DFT results

crystal	symmetry	system	method	remark	result	observed
Sc5GeNb18S36	P312	-	r2SCAN+rVV10	-	volume 18.8 Å³ per atom	-
Cs4Ta7Se14	P-6	-	r2SCAN	-	formation energy -1.14 eV per atom	-
AlSi29C29N	P31m	-	the study of doping limits (r2SCAN, against HSE06's band edges)	-	p-type doping limit above the valence-band top 0.90 eV; n-type doping limit below the conduction-band bottom 1.02 eV; lower doping limit 0.90 eV	-
BaSc2Se4	Pnma	-	r2SCAN+rVV10	-	density 5.03 g/cm³; energy above competing phases -48 meV/atom; cohesive energy 5.21 eV/atom	-
half-Heusler HfIrSb	F-43m	-	HSE06	-	theoretical least direct gap 1.69 eV	-
RhAl	P213	(210) slab	r2SCAN	-	surface energy 2.09 J/m²	-
LiTiVO4	Imma	(110) slab	r2SCAN	on (110), nearest to O and V	barrier to splitting gaseous NH3 in r2SCAN 0.00 eV; barrier to splitting adsorbed NH3 in r2SCAN 1.03 eV; transition-state energy for splitting NH3 in r2SCAN 0 eV; energy of NH3's fragments side by side in r2SCAN -0.41 eV	-
MgZnSi2As4	I-4	H interstitial defect	the study of a defect (r2SCAN, against HSE06's band edges)	-	defect's formation energy in mid-gap, under the growth that favours it 1.75 eV	-
NiPdP4	P-1	-	r2SCAN+D4	-	bulk modulus 124 GPa	-
RbGa4O(OH)3F8	Cm	-	r2SCAN	-	bulk modulus 67 GPa	-
SrErPt4	F-43m	(111) surface	r2SCAN	-	surface energy 1.32 J/m²	-
MgTa2N4	Fd-3m	-	HSEsol	-	theoretical least direct gap 1.20 eV; theoretical band gap with spin-orbit coupling 1.17 eV; density 8.83 g/cm³; energy above competing phases 40 meV/atom	-
Mg2Sc2Zr6C3N7	Pmmm	-	r2SCAN	-	density 5.67 g/cm³; energy above competing phases 20 meV/atom; cohesive energy 6.68 eV/atom; states at Fermi level 0.07 per eV per atom	-
LaIrSi	P213	-	r2SCAN	-	magnetic moment 0.00 μB per atom	-
YbHf7O6N6	Pa-3	neutral N vacancy, N-rich	r2SCAN	-	formation energy 4.37 eV	-
alpha-LaB3O6	-	-	r2SCAN	-	volume 10.6 Å³ per atom	volume = 10.53 Å³/atom (diffraction)
RbLi11TaSb3S16	P21	-	r2SCAN+rVV10	-	shear modulus 11 GPa; Young's modulus 29 GPa	-
SrRu2Sb2	I4/mmm	-	r2SCAN	-	density 7.81 g/cm³; cohesive energy 4.40 eV/atom; states at Fermi level 0.307 per eV per atom	-
LiPa2TaO8	P-42m	-	r2SCAN	-	density 8.89 g/cm³; energy above competing phases 61 meV/atom; cohesive energy 7.17 eV/atom	-
NiCu11Ge4	P21/m	(001) slab	r2SCAN	on the NiCuGe2 side of (001), with the saddle 0.07 eV below the gas	barrier to splitting gaseous H2 in r2SCAN 0 eV	-
GaNbO4	C2/m	-	r2SCAN	-	bulk modulus 188 GPa	-
Mg3Ta2Mo2Si2N10	P-3m1	no spin	r2SCAN	-	theoretical band gap 0.00 eV	-
NiZr(BO3)2	R-3	-	r2SCAN+U	-	shear modulus 83 GPa; Young's modulus 214 GPa	-
TaAu2	I4/mmm	-	r2SCAN	-	phonon-limited resistivity at 300 K 10.3 μΩ cm	-
LiTlCa2O4	I4/mmm	-	HSE06	-	theoretical least direct gap 2.69 eV; theoretical band gap with spin-orbit coupling 1.72 eV	-
Li3Ca2PN4	P21/m	(201) surface	r2SCAN	-	ionization energy 2.50 eV	-
Ba2HfTaO6	Fm-3m	(210) surface	r2SCAN	-	surface energy 1.28 J/m²	-
YTaN2	P63/mmc	(10-10) slab	r2SCAN	-	work function 3.00 eV	-
Nb10ZnAl4	P2/m	-	r2SCAN	-	density 7.18 g/cm³; energy above competing phases 14 meV/atom; cohesive energy 5.65 eV/atom; states at Fermi level 0.74 per eV per atom	-
MnGeO3	I41/a	-	HSE06	-	theoretical least direct gap 2.60 eV; density 5.24 g/cm³; energy above competing phases 35 meV/atom	MnGeO3 (orthopyroxene (enstatite type), Pbca): density = 4.777 g/cm³ (X-ray lattice constants)
ThSiC2	I-42d	-	r2SCAN	-	volume 14.0 Å³ per atom	-
Zr3Ge2C2	P-3m1	-	r2SCAN	-	formation energy -0.75 eV per atom	-